At the HSE06 level, CuAu-ordered GaAlAs2 [P-4m2] (at 2 GPa) shows a calculated bandgap of 2.0 eV.
According to ωB97X, ordered In0.5Ga1.5O3 [R-3, no. 148] has a calculated bandgap of 8.8 eV. As measured, In0.5Ga1.5O3 (alloy, monoclinic beta-Ga2O3 type (dominant), C2/m) has a band gap of 4.55 eV (film).
According to MACE-MPA-0+D3(BJ) (machine-learned potential), SrSiO3 [Pm-3m] (+3% uniaxial strain along [110]) has a V/N of 10 Å³ per atom. Measurements on unstrained SrSiO3 (C2/c) find a volume of 14.92 Å³/atom (293 K, diffraction).
According to optB86b-vdW, TaIrCoNi intermetallic [I-4m2, no. 119] (at the lattice parameters of TaIrPtNi) has a calculated bandgap of 0.0 eV.